r²SCAN run on AgGaTe2 [I-42d] finished: computed direct gap Eg^dir = 0.74 eV [measured: band gap = 1.32 eV (chalcopyrite, direct)]
HISS run on sulvanite VCu3S4 [#215], structure relaxed at the r²SCAN level finished: computed direct gap Eg^dir = 2.61 eV
r2SCAN+D3 run on SnCdTl2Se4 [#121] finished: computed direct gap Eg^dir = 0.97 eV [measured: band gap = 1.39 eV (optical)]
CAM-B3LYP run on calcite-type GaBO3 [R-3c], on the r2SCAN structure finished: computed direct gap Eg^dir = 9.62 eV
HSE run on rutile-type CoF2 finished: computed direct gap Eg^dir = 5.05 eV
PBE0 run on carlinite (Tl2S), r2SCAN+rVV10 optimized structure finished: computed direct gap Eg^dir = 2.08 eV [measured: band gap = 1.12 eV (anti-CdI2-type superstructure, optical absorption)]
r2SCAN0 run on monoclinic B2S3 [#14] finished: computed direct gap Eg^dir = 4.28 eV
HISS run on tetragonal GaAgS2, structure relaxed at the r²SCAN level finished: computed direct gap Eg^dir = 2.79 eV [measured: band gap = 2.7 eV]
HSE run on orthorhombic ZrCaO3 finished: computed direct gap Eg^dir = 5.68 eV
PBE0 run on lacunar spinel GaV4Se8 [F-43m] finished: computed direct gap Eg^dir = 1.56 eV [measured: band gap = 0.17 eV (cubic lacunar spinel, single crystal, 300 K, infrared reflectivity)]
AM05 run on orthorhombic CsPbBr3 [Pnma] finished: computed direct gap Eg^dir = 1.97 eV
G0W0@HSE06 run on demicheleite-(Cl) (BiSCl), r2SCAN+rVV10 optimized structure finished: computed direct gap Eg^dir = 3.07 eV [measured: band gap = 1.89 eV (SbSI type)]